Calculations on neutral antisite sulfur on the selenium sublattice in NbMoS2Se2 [P-6m2] (supercell size: 24 atoms, reference: pure elements) with PET-OMat-S (machine-learned potential) (remark: doubtful: it includes the strain energy of another functional's geometry) yield a formation energy of -0.3 eV.
With DFT-PBE, we obtain for the (11-20) facet of ordered Sc0.5Al0.5N [P3m1] (film 5.0 angstroms in thickness) an average nearest-neighbor distance ⟨dNN⟩ of 1.899 Å, a height difference between the highest and lowest nuclei in the film of 3.477 Å and a shortest interatomic distance of 1.821 Å.
With DFT-PBEsol, we obtain for tin at the aluminum position (11-fold site) in Pt2Al3 [P-3m1] (-0.8% biaxial strain in the (0001) plane, 1/27 doping) a substitutional energy of 1.3 eV.
Calculations on the (0001) facet of C40 tantalum disilicide (film 11.0 angstroms in thickness) with DFT-PBEsol (remark: doubtful: it includes the strain energy of another functional's geometry) yield a surface energy per unit area of 2.7 J m-2.
With DFT-PBEsol, we obtain for ordered Sc0.6In0.4N [I4/mmm] a lattice parameter a of 3.213 Å, a c-axis length of 22.80 Å, a volumetric mass density of 6.133 g/cm³, an average nearest-neighbor distance ⟨dNN⟩ of 2.232 Å and a shortest interatomic distance of 2.185 Å.
Calculations on a neutral S interstitial in Hf2SSe3 [P3m1] (under -2% of biaxial strain in the (0001) plane, 24-atom cell) with DFT-HSE06 yield a computed largest Eg near the Fermi energy of 0.659 eV and a computed E_gap (HOMO-LUMO) of 0.659 eV. In experiments on undoped Hf2SSe3 (alloy, P-3m1), the band gap is 1.35 eV (300 K, optical absorption edge).
With DFT-PBE, we obtain for the (10-10) facet of hexagonal close-packed strontium (film 3.6 angstroms in thickness) (remark: doubtful: it includes the strain energy of another functional's geometry) a surface energy per unit area of 0.4 J m-2.
Calculations on the (110) surface of NaS2 [I-42d] (10.3 Å film) with PBE+D3 yield an E_vac − E_VBM of 5.4 eV.
Calculations on oxygen at the nitrogen position in wurtzite H4NF (doped with 12.5% oxygen) with revPBE yield a computed largest Eg near the Fermi energy of 5.867 eV and a computed E_gap (HOMO-LUMO) of 0.000 eV.
Calculations on CaCdBi4O12 [Pm] with DFT-r2SCAN yield a computed electronic band gap of 0.5 eV.
With MACE-MPA-0+D3(BJ) (machine-learned potential), we obtain for HfGeSi4N8 [Pm] a volume of 12 Å^3/atom.
With BLYP, we obtain for spinel zinc indate [Fd-3m] a computed electronic band gap of 1.3 eV.
Calculations on a neutral phosphorus vacancy defect in Al3PAs2 [P3m1] (supercell of 24 atoms) with revPBE (remark: doubtful: the moment doesn't fit the electron count, so bands are partly filled on this k-mesh) yield a total spin moment per cell of 0.778 μB and a largest single-site spin moment (m_max) of 0.192 μB.
Calculations on the (10-10) facet of FeCo2Si6 [P-3m1] (film 13.0 angstroms in thickness) with WC (remark: doubtful: it includes the strain energy of another functional's geometry) yield a surface energy per unit area of 2.2 J m-2.
With r²SCAN+rVV10, we obtain for the (010) facet of CoAuC2Se2 [Pc] (film 5.6 angstroms in thickness) a computed electronic band gap of 0.3 eV.
Calculations on BiSb3SeTe5 [Cm] with PET-MAD-S 1.6+D3(BJ) (machine-learned potential) yield a Hill shear modulus of 16.63 GPa, a VRH Young's modulus of 41.75 GPa and a Poisson's ratio νH in the Hill approximation of 0.255.
Calculations on Ca3MgOF6 [Pmn21] with DFT (LDA) yield a Mg4OF6–Ca4OF6 mixing energy (P42/nmc endmembers as reference) of 28.47 meV/atom.
With DFT-PBEsol, we obtain for ordered Pd3Zn0.5Hg0.5 [P-6m2] (remark: doubtful: it includes the strain energy of another functional's geometry) a formation energy per atom of -0.2 eV per atom.
With PET-OMat-S (machine-learned potential), we obtain for HgInGaSe4 [C2] a volume of 29 Å^3/atom.
With LDA (VWN), we obtain for a two-dimensional structure of rhombohedral molybdenum disulphide (2 layers thick) a hole effective mass (harmonic mean over directions) of 0.979 m₀.
Calculations on orthorhombic tridymite (silica) [C222_1] with DFT-PBE yield a formation energy per atom of -2.8 eV per atom. Experimentally, SiO2 (P3121) has a formation enthalpy of -910.9 kJ/mol (298 K, Kubaschewski thermochemical tables).
Calculations on Ba2ZnPBi [Ima2] with PET-OMat-S (machine-learned potential) yield a highest zone-center phonon frequency of the computed cell of 220.0 cm⁻¹.
With DFT-PBEsol, we obtain for Sc3InAlGaN6 [Cm] a bulk modulus of 211 GPa.
With DFT-PBEsol, we obtain for LaYV2O8 [I-4m2] a formation energy per atom of -3.0 eV per atom.